First-principles data

formula	space group	system	functional	remark	result	lab value
Cu₄Ag₃Sn₃	P3m1	at the lattice parameters of Cu₄In₃Sn₃	PBEsol	doubtful	DOS near EF (about ±0.2 eV) 0.376 states/eV per atom	-
CoAu7	Fm-3m	-	r²SCAN	not the ground state	DOS near EF (about ±0.2 eV) 0.309 states/eV per atom; spin polarization near the Fermi level -4.93 %; maximum local spin moment 2.112 μ_B	-
ZrHf₄Co	P4/mmm	under uniaxial strain of +1.2% in the [001] direction	HSE06	-	DOS near EF (about ±0.2 eV) 0.788 states/eV per atom	-
NbW₂Pt₂Al₄	C222	at p = 4 GPa	PBEsol	doubtful: the average over energy may be far from the value at the Fermi level itself, and can even change the other way	DOS near EF (about ±0.2 eV) 0.704 states/eV per atom	-
NiPtAgCuTi₄	Pmm2	-	r²SCAN	-	DOS near EF (about ±0.2 eV) 0.935 states/eV per atom; spin polarization near the Fermi level 4.24 %; maximum local spin moment 0.807 μ_B	-
Fe₃Sn	P6₃/mmc	+1% equibiaxial strain in (101̄0)	r²SCAN	-	DOS near EF (about ±0.2 eV) 0.513 states/eV per atom; spin polarization near the Fermi level -32.65 %; maximum local spin moment 2.809 μ_B	unstrained Fe3Sn (P63/mmc): ordered moment 2.27 μB (single crystal, for Fe, 2 K, SQUID saturation magnetisation per Fe)
Bi₂RuFeO₆	P4/mmm	-	LDA	-	DOS near EF (about ±0.2 eV) 0.501 states/eV per atom; spin polarization near the Fermi level -39.61 %; maximum local spin moment 3.292 μ_B	-
Ni₂Mo₂AgCu₃	P4mm	-	LDA	-	DOS near EF (about ±0.2 eV) 0.728 states/eV per atom	-
Sr₅Ag	P4/mmm	-1% equibiaxial strain in (100)	PBEsol	-	DOS near EF (about ±0.2 eV) 0.902 states/eV per atom; E_strain 1.125 meV/atom; avg. in-plane stress (+ = tension) -0.430 GPa	-
MgYNi₂	P6₃/mmc	-	r²SCAN	-	DOS near EF (about ±0.2 eV) 0.539 states/eV per atom	-
Ag₂CuAl₆	Immm	-	r2SCAN+rVV10	-	DOS near EF (about ±0.2 eV) 0.280 states/eV per atom	-
LaPd₃B	Pm3̄m	-	PBEsol	doubtful	DOS near EF (about ±0.2 eV) 0.861 states/eV per atom	-
La₃RhS₂	I4/mmm	-	AM05	doubtful	DOS near EF (about ±0.2 eV) 0.836 states/eV per atom	-
RuPt	P4/mmm	shear strain of +3.38% between the [001] and [100] directions	vdW-DF-C09	-	DOS near EF (about ±0.2 eV) 1.374 states/eV per atom; average Fermi velocity 4.721 10⁵ m/s; E_strain 11.11 meV/atom; τ_shear 7.224 GPa	-
Zn4NiAuGa2	P4/mmm	on the lattice of Zn4NiCuGa2	r²SCAN	-	DOS near EF (about ±0.2 eV) 0.323 states/eV per atom	-
Pd₃Cd	Pm3̄m	-	WC	-	DOS near EF (about ±0.2 eV) 0.938 states/eV per atom	-
Mo2RhPt	Cmmm	-	rev-vdW-DF2	-	DOS near EF (about ±0.2 eV) 0.762 states/eV per atom; average Fermi velocity 4.529 10⁵ m/s	-
Mn₇Pb	Fm3̄m	-	LDA (VWN)	-	DOS near EF (about ±0.2 eV) 1.232 states/eV per atom; spin polarization near the Fermi level -59.50 %; maximum local spin moment 3.671 μ_B	-
TiMnPdCd	Pmmm	-	r2SCAN+SOC	doubtful	DOS near EF (about ±0.2 eV) 0.686 states/eV per atom; maximum local spin moment 3.380 μ_B; largest absolute orbital contribution to an atom's magnetic moment 0.016 μ_B	-
3R-tantalum disulfide	-	-	rev-vdW-DF2	-	DOS near EF (about ±0.2 eV) 0.780 states/eV per atom; average Fermi velocity 2.606 10⁵ m/s	-
MnCo₂Ga₃	P4/mmm	at p = 8 GPa	rSCAN	-	DOS near EF (about ±0.2 eV) 0.341 states/eV per atom; spin polarization near the Fermi level -3.07 %; maximum local spin moment 2.646 μ_B	-
Ti6C	P-31m	on the lattice of Sc6C	HISS	-	DOS near EF (about ±0.2 eV) 0.307 states/eV per atom; single-crystal elastic constant C11 60.10 GPa; single-crystal elastic constant C12 2.21 GPa; single-crystal elastic constant C13 -35.85 GPa; single-crystal elastic constant C33 4.37 GPa; single-crystal elastic constant C44 22.48 GPa	-
Y₄LuP₅	I4/m	+2% equibiaxial strain in (001)	PBEsol	-	DOS near EF (about ±0.2 eV) 0.115 states/eV per atom; E_strain 12.09 meV/atom; avg. in-plane stress (+ = tension) 4.307 GPa	-
MgZr₃O	Cmcm	-	LDA	-	DOS near EF (about ±0.2 eV) 0.640 states/eV per atom	-
ZrPt6Cu	P4/mmm	at 16 GPa	r²SCAN	-	DOS near EF (about ±0.2 eV) 0.769 states/eV per atom	-
A15 V₃Ir	-	-	r²SCAN	doubtful	DOS near EF (about ±0.2 eV) 0.597 states/eV per atom	-
RhCo3	P-6m2	-0.5% uniaxial strain along [0001]	r2SCAN+rVV10	-	DOS near EF (about ±0.2 eV) 0.773 states/eV per atom; average Fermi velocity 3.884 10⁵ m/s; spin polarization near the Fermi level -59.96 %; maximum local spin moment 1.917 μ_B	-
ordered Ba₀.₅Ca₀.₅NbO₃	P4/mmm	-	PBEsol	-	DOS near EF (about ±0.2 eV) 0.247 states/eV per atom	-
Sr₄CaZn	P4/mmm	-3.6% (001) biaxial strain, out-of-plane dimension fixed	AM05	-	DOS near EF (about ±0.2 eV) 0.887 states/eV per atom	-
ZrV₂SiC₄	P3m1	at the lattice parameters of ZrMo₂SiC₄	HSE06	-	DOS near EF (about ±0.2 eV) 0.083 states/eV per atom; spin polarization near the Fermi level 99.42 %; maximum local spin moment 1.244 μ_B	-
CoCuInSb	P2/m	under uniaxial strain of +0.8% in the [010] direction	PBEsol	-	DOS near EF (about ±0.2 eV) 0.512 states/eV per atom; E_strain 0.367 meV/atom; uniaxial tensile stress (negative in compression) 0.931 GPa	-
TiB₄	Immm	-	r²SCAN	-	DOS near EF (about ±0.2 eV) 0.238 states/eV per atom	-